Computed values

Task: estimate the r2SCAN result for MnIn2SnO6 (space group R3) (+3% biaxial strain in the (10-10) plane, other dimensions held).
Answer: net spin moment 0.50 μB/atom

Q: What does PBEsol+SOC give for Al3 Mn1 (space group P42/mnm) (-0.8% biaxial strain in the (001) plane)?
A: The net spin moment is 0.25 μB/atom.

Task: estimate the PBEsol result for Co5 Fe1 Pt6 (space group Immm) (on the lattice of Mn6FeCo5).
Answer: net spin moment 0.69 μB/atom

Task: estimate the LDA result for Ir4 Ni5 Ru1 (space group P3m1).
Answer: net spin moment 0.20 μB/atom

Experimentally, unstrained MnFe2Si (L2_1, Fm-3m) has a saturation moment per atom of 0.44 μB.
Task: estimate the PBEsol result for MnFe2Si (space group Fm-3m) (-1.5% biaxial strain in the (001) plane).
Answer: net spin moment 0.75 μB/atom

Experimentally, FeBr2 (P-3m1) has a saturation moment per atom of 1.416 μB (in a saturating field, 4.2 K, magnetization above the metamagnetic transition at 3.15 T).
Task: estimate the v2-sregTM result for CdI2-type ferrous bromide (spins parallel).
Answer: net spin moment 1.33 μB/atom

Task: estimate the r2SCAN+rVV10 result for MnI2 (space group C2/m).
Answer: net spin moment 0.00 μB/atom

Task: estimate the TPSS result for Co1 Mn1 Ni1 Pt1 (space group Pmmm).
Answer: net spin moment 1.35 μB/atom

Task: estimate the r2SCAN result for H6 Mn1 Na1 Pb1 (space group F-43m).
Answer: net spin moment 0.22 μB/atom

Q: What does vdW-DF2 give for Mn2 Si1 V1 (space group P4/mmm) (-1.5% biaxial strain in the (001) plane)?
A: The net spin moment is 0.22 μB/atom.

Task: estimate the HSE06 result for Au3 Cr1 (space group Pm-3m) (+2% biaxial strain in the (001) plane, other dimensions held).
Answer: net spin moment 1.18 μB/atom

Task: estimate the r2SCAN result for Fe1 Pb2 Rh4 Zn1 (space group P4/mmm).
Answer: net spin moment 0.51 μB/atom

Task: estimate the vdW-DF-C09 result for Cr3 Ir1 N1 (space group Pm-3m).
Answer: net spin moment 0.00 μB/atom

When Fe2 Y1 (Fd-3m) is measured, the net moment is 0.967 μB/atom (at 4.2 K).
Q: What does vdW-DF2 give for Fe2 Y1 (space group Fd-3m)?
A: The net spin moment is 1.22 μB/atom.

Task: estimate the r2SCAN result for Co1 Ni4 Si3 Y2 (space group P-4m2) (at 2 GPa).
Answer: net spin moment 0.24 μB/atom

Task: estimate the PBEsol result for K2MnF4 (dipotassium manganese tetrafluoride) (space group Fmmm).
Answer: net spin moment 0.00 μB/atom